{"formula": "pyrite-type RuS2", "sg": "#205", "case": "biaxial ε∥ = -0.75%, (001) plane", "measured": "RuS2 (pyrite, Pa-3): band gap 1.25 eV (n-type)", "xc": "HSE06@PBE", "computed band gap [eV]": 1.67}
{"formula": "ScTaC2", "sg": "#166", "xc": "PBEsol", "volume [Å³/atom]": 11.4}
{"formula": "ordered Hf0.25Zr0.25Ti0.5O2", "sg": "#12", "case": "biaxial ε∥ = +1%, (100) plane", "xc": "PBE", "mean electron mass [m_e]": 0.98}
{"formula": "MoMn3O8", "sg": "#10", "case": "biaxial ε∥ = -1%, (001) plane", "xc": "PBE", "lattice constant a [Å]": 4.503, "lattice constant b [Å]": 2.841, "lattice constant c [Å]": 9.207, "density [g/cm³]": 5.481, "mean distance to the nearest neighbour [Å]": 1.901, "shortest distance from Mn to its first shell of neighbours [Å]": 1.864}
{"formula": "HfGeO4", "sg": "#115", "measured": "HfGeO4 (I41/a): volume 10.34 Å³/atom (diffraction)", "xc": "PW91", "volume [Å³/atom]": 11.0}
{"formula": "Ni5Ga3", "sg": "Cmmm", "case": "-1% uniaxial strain along [001]", "measured": "unstrained Ni5Ga3 (Cmmm): volume 11.92 Å³/atom (diffraction)", "xc": "PET-OMAD-S (machine-learned potential)", "volume [Å³/atom]": 11.4}
{"formula": "Ge3N4", "sg": "#159", "case": "biaxial ε∥ = +1.5%, (11-20) plane", "measured": "unstrained Ge3N4 (P31c): a = 8.202, c = 5.941 Å (powder); unstrained Ge3N4 (α, P31c): density 5.25 g/cm³", "xc": "PBEsol", "lattice constant a [Å]": 8.301, "lattice constant c [Å]": 6.040, "density [g/cm³]": 5.115, "mean distance to the nearest neighbour [Å]": 1.845, "shortest distance from N to its first shell of neighbours [Å]": 1.840, "longest distance from N to its first shell of neighbours [Å]": 1.867}
{"formula": "ordered Si0.25Ge1.75Mo", "sg": "#6", "xc": "r2SCAN", "lattice constant a [Å]": 6.321, "lattice constant b [Å]": 3.439, "lattice constant c [Å]": 8.565, "density [g/cm³]": 8.208, "mean distance to the nearest neighbour [Å]": 2.580, "β of the conventional cell [°]": 90.15}
{"formula": "YIn2BN4", "sg": "#8", "case": "pressurized to 6 GPa", "xc": "MACE-MPA-0 (machine-learned potential)", "volume [Å³/atom]": 12.1}
{"formula": "Ir3Co5", "sg": "Cmm2", "xc": "PW91", "density of states within about 0.2 eV of the Fermi level [states/eV per atom]": 1.453, "spin polarisation near the Fermi level [%]": -5.42, "largest spin moment on one atom [μB]": 1.243}
{"formula": "Ge5Si6C5", "sg": "#8", "xc": "GFN1-xTB (tight binding)", "computed band gap [eV]": 0.00}
{"formula": "CsRbGa2BrCl5", "sg": "Imm2", "xc": "r2SCAN", "computed band gap [eV]": 1.31}
{"formula": "ordered WS0.75SeTe0.25", "sg": "#156", "xc": "LDA", "computed smallest direct gap [eV]": 0.730}
{"formula": "Cd5SnS2Se4", "sg": "#156", "xc": "PBE", "remark": "doubtful", "hole mass (harmonic mean over directions) [m_e]": 1.619}
{"formula": "CoNiAl2", "sg": "Pmm2", "xc": "AM05", "computed band gap [eV]": 0.00}
{"formula": "In2GaAlN4", "sg": "Cm", "xc": "PBEsol", "remark": "doubtful", "mean electronic relative permittivity": 7.022, "long-wavelength refractive index (mean over directions)": 2.650}